HgK₄P₂ (space group R-3m), +1% biaxial strain in the (11-20) plane, other dimensions held by DFT (PBEsol) (remark: doubtful) -> hole conductivity effective mass (directional harmonic mean) 2.252 m₀
post-perovskite RhCaO₃ by r2SCAN meta-GGA -> volume per atom 11.1 Å³ per atom
SnZnCdO₄ (space group Pmma) by r2SCAN meta-GGA -> ΔE_f -1.64 eV/atom
AlLaSrO₄ (space group I4mm) by RPA@r2SCAN -> ΔE_f -3.48 eV/atom
CdZnCu₂Pt₄Sc₈ (space group P2/m), -0.8% biaxial strain in the (001) plane by DFT (PBEsol) -> density of states N(E) averaged over approximately E_F ± 0.4 eV 0.659 states/eV per atom, total energy per atom referenced to zero strain 1.301 meV atom⁻¹, average in-plane stress (tensile positive) -1.550 GPa
Ti₂TaSe₄Te₂ (space group P3m1), +1% biaxial strain in the (0001) plane by rev-vdW-DF2 -> volume per atom 24.5 Å³ per atom
WMnSr₂O₆ (space group P2₁/c) by TASK (remark: not the ground state) -> maximum atom-resolved spin moment 4.508 Bohr magnetons; vs experiment: ordered moment 4.54 μB (for Mn, 2.4 K, neutron powder diffraction)
HgCa₂O₂I₂ (space group C2/m) by PBEsol+D3(BJ) -> volume per atom 22.2 Å³ per atom
CoRuP2 (space group P21/m) by PBEsol+DMFT -> maximum PM-phase persistent d-shell moment 0.073 Bohr magnetons, highest instantaneous on-site magnetic moment of the d electrons 1.426 Bohr magnetons, mass enhancement m*/m 1.181
TaTlF₆ (space group R-3m) by HSE06 hybrid DFT -> computed lowest direct band-gap energy E_dir 7.321 eV, median photon energy hν for optical transitions 10.09 eV
MgSnSSe, two-dimensional structure, +2.25% biaxial strain in its plane by vdW-DF-cx (remark: doubtful) -> ionization potential 5.86 eV
BiIn₃Ni₂ (space group Fmm2) by PET-OMat-S (machine-learned potential) -> K_0 72 GPa